crystal & space group & system & experimental value & functional & remark & result \\
\hline
BaBr$_{2}$F$_{8}$ & I$\bar{4}$, No. 82 & (100) surface plane & - & r²SCAN & - & surface formation energy 0.66 J/m^2 \\
RbScTe$_{2}$ & P6$_{3}$/mmc, No. 194 & - & - & HSE06 & - & calculated bandgap energy 1.64 eV \\
Cu7Ag & Pmmm & (014) surface & - & r²SCAN & - & surface formation energy 1.45 J/m^2 \\
KNa$_{3}$Sr$_{2}$Te$_{2}$I$_{4}$ & C2/m, No. 12 & - & - & r²SCAN+rVV10 & - & electron effective mass for density of states calculations 0.95 mₑ; density of states effective mass of holes m$_{dh}$ 2.93 mₑ; smallest splitting between the lowest and next conduction bands near the conduction band minimum 0.04 eV; electron effective mass in the lightest direction 0.38 mₑ; effective electron mass m$_{n}$* in the direction of largest mass 1.73 mₑ; abs(E$_{c}$↑ − E$_{c}$↓) 0.00 eV \\
HfTi$_{4}$C$_{4}$N & R$\bar{3}$m, No. 166 & - & - & r²SCAN & - & formation enthalpy -1.18 eV/atom \\
PbCu$_{16}$Be$_{7}$Ge$_{7}$SiSe$_{32}$ & P$\bar{4}$2m, No. 111 & - & - & PBEsol & - & formation enthalpy -0.32 eV/atom \\
Ga$_{3}$AsSe$_{3}$ & Cm, No. 8 & - & - & r²SCAN+rVV10 & - & formation enthalpy -0.61 eV/atom \\
ZrTa$_{2}$Ga$_{2}$C$_{2}$ & P6$_{3}$/mmc, No. 194 & (0001) surface plane, slab: large & - & BEEF-vdW, on RPBE's structures & - & BEEF-vdW-computed energy of adsorption for CO -0.61 eV \\
HfV$_{7}$S$_{14}$ & P$\bar{3}$, No. 147 & (0001) surface plane & - & PET-MAD & - & non-dissociative CH$_{4}$ adsorption energy for structures optimised and evaluated with a machine-learning interatomic potential -0.66 eV \\
fluorite-type PbF$_{2}$ & - & - & band gap 5.84 eV (298 K, reflectance) & r²SCAN+rVV10 & - & calculated bandgap energy 4.88 eV \\
V$_{3}$Ga$_{2}$N$_{2}$ & P$\bar{6}$m2, No. 187 & - & - & r²SCAN & the magnetic order is undecided & largest atomic magnetic moment 0.71 Bohr magnetons; volume magnetization μ$_{0M}$ 0.00 T; magnitude of the spin polarization at the Fermi level 0.00 %; min(E$_{non}$-FM) − E$_{FM}$ -3 meV per magnetic atom \\
HgZn$_{8}$(OH)Se$_{8}$Cl & P2$_{1}$/m, No. 11 & - & - & HSE06+D3 & - & calculated bandgap energy 2.00 eV \\
Ba$_{2}$Pt$_{3}$Ag$_{8}$Cd$_{6}$ & R$\bar{3}$m, No. 166 & - & - & r²SCAN & - & bulk elastic modulus 74 GPa \\
SrIrSn$_{2}$ & Cmcm, No. 63 & (010) surface plane, slab: large & - & RPBE & - & E$_{ads}$ of HCOO (RPBE) -2.80 eV \\
ScSbO$_{4}$ & I4$_{1}$md, No. 109 & - & - & r²SCAN & - & formation enthalpy -2.53 eV/atom \\
CuZnGeO$_{4}$ & P2$_{1}$/c, No. 14 & - & - & HSE06 & the magnetic order is undecided & largest atomic magnetic moment 0.76 Bohr magnetons; volume magnetization μ$_{0M}$ 0.00 T; min(E$_{non}$-FM) − E$_{FM}$ 0.0 meV per magnetic atom \\
La2Si & I4/mcm & (211) surface & - & r²SCAN & - & surface formation energy 0.80 J/m^2 \\
SrLa$_{12}$Sn$_{2}$TcO$_{24}$ & R$\bar{3}$, No. 148 & - & - & r²SCAN & - & mean atomic volume 17.4 Å³ per atom \\
Ac$_{3}$Si$_{6}$N$_{11}$ & Pmmn, No. 59 & - & - & r²SCAN & - & bulk elastic modulus 172 GPa \\
Pt2Br3F5 & P2/c & - & - & rev-vdW-DF2 & - & ρ$_{calc}$ 6.40 g/cm^3; E$_{hull}$ (compound itself excluded from the hull) 11 meV/atom \\
MgHg$_{2}$ & P6$_{3}$/mmc, No. 194 & - & MgHg2 (I4/mmm): volume 21.60 Å³/atom (diffraction) & r²SCAN+rVV10 & - & mean atomic volume 21.9 Å³ per atom \\
Cs4TaV2PN8 & I-42d & - & - & r²SCAN+rVV10 & - & formation enthalpy -1.00 eV/atom \\
Si$_{3}$O$_{3}$(PO$_{4}$)$_{2}$ & P$\bar{1}$, No. 2 & - & - & HSE06 & - & calculated direct band gap 7.56 eV \\
Ni$_{21}$In$_{2}$P$_{6}$ & Fm$\bar{3}$m, No. 225 & - & - & r²SCAN & - & modulus of rigidity (G) 61 GPa; elastic modulus (E) 166 GPa \\
LaPt$_{4}$ & P6/mmm, No. 191 & - & - & r²SCAN & - & mean atomic volume 18.8 Å³ per atom \\
Sc$_{4}$MgCu$_{3}$ & Im$\bar{3}$m, No. 229 & (211) surface plane & - & r²SCAN & - & surface formation energy 1.30 J/m^2 \\
Pt$_{2}$SnBi & P$\bar{6}$m2, No. 187 & - & - & r²SCAN+rVV10 & - & ρ$_{calc}$ 13.98 g/cm^3; E$_{hull}$ (compound itself excluded from the hull) 26 meV/atom; energy of cohesion 4.98 eV/atom; density of states at the Fermi level 0.36 per eV per atom \\
WO$_{3}$ & Amm2, No. 38 & - & WO3 (monoclinic, P21/c): band gap 2.8 eV & LDA & - & calculated bandgap energy 1.23 eV \\
Mg$_{5}$Mn$_{2}$O$_{8}$ & Immm, No. 71 & - & - & r²SCAN+U & - & calculated direct band gap 1.16 eV \\
Cs2LiAlAs2 & Pmmn & (101) surface & - & r²SCAN+rVV10 & - & surface formation energy 0.29 J/m^2 \\
Li8Sr2Al2Sb2Se5 & R-3m & - & - & HSE06 & - & calculated direct band gap 2.24 eV; calculated E$_{g}$ (with SOC) 1.51 eV \\
RaSnO$_{3}$ & P6$_{3}$/mmc, No. 194 & - & - & r²SCAN & - & bulk elastic modulus 136 GPa \\